Simulation summary

1. ZrSiC2 (P3m1), +3% uniaxial strain along [1-100]: r2SCAN meta-GGA calculated bandgap 1.05 eV
2. Sr3Hf2ZrO9 (P4/mmm), +1.5% biaxial strain in the (001) plane: r2SCAN meta-GGA calculated bandgap 3.93 eV
3. Al2O3 (#160), uniaxial strain ε = +2.4% along [0001]: GW (G0W0 from PBEsol) calculated bandgap 6.60 eV; vs measured: unstrained Al2O3 (α, R-3c): band gap = 8.7 eV (single crystal)
4. NiIrCl6 (#5), uniaxially strained by -4.5% along [100], zero transverse strain: DFT-LDA calculated bandgap 0.00 eV
5. Al3GaN4 (#221): LAK calculated bandgap 2.91 eV; vs measured: Al0.75Ga0.25N (alloy, wurtzite, P63mc): band gap = 5.25 eV (film, 300 K, deep-UV photoluminescence)
6. beta-LaSc3B4O12 (R32): DFT-LDA calculated bandgap 4.31 eV
7. BiGaSe2Te (#8): HSE06+D3(BJ) calculated bandgap 0.82 eV
8. Ge2Sc2Te5 (#156): rev-vdW-DF2 calculated bandgap 0.00 eV
9. InAlSb2 (#115): PBE0@PBE calculated bandgap 1.78 eV
10. α-V2O5 (#59), under biaxial strain of +3% in the (100) plane, other dimensions fixed: DFT (PBE) calculated bandgap 1.94 eV; vs measured: unstrained V2O5 (Pmmn): band gap = 2.3 eV
11. Mg3Cd3S5Se (P3m1), +6.75% shear strain between [1-100] and [11-20]: HSE06@PBE calculated bandgap 2.39 eV
12. zinc-blende CdS (F-43m), -1.5% uniaxial strain along [001]: GW (G0W0 from PBE) calculated bandgap 1.89 eV; vs measured: unstrained CdS (zincblende, F-43m): band gap = 2.4 eV (300 K, direct)
13. SbNbO4 (#65): HSE06 hybrid DFT calculated bandgap 1.15 eV; vs measured: SbNbO4 (Pna21): band gap = 3.1 eV (powder, diffuse reflectance)
14. Ta2O5 (#139): mBJ calculated bandgap 3.17 eV; vs measured: Ta2O5 (phase not stated): band gap = 3.85 eV (crystalline)
15. Hf3ZrSe8 (P-42m): HSE06@PBE calculated bandgap 1.25 eV
16. Ti2AlN3 (#12): r2SCAN+SOC calculated bandgap 0.00 eV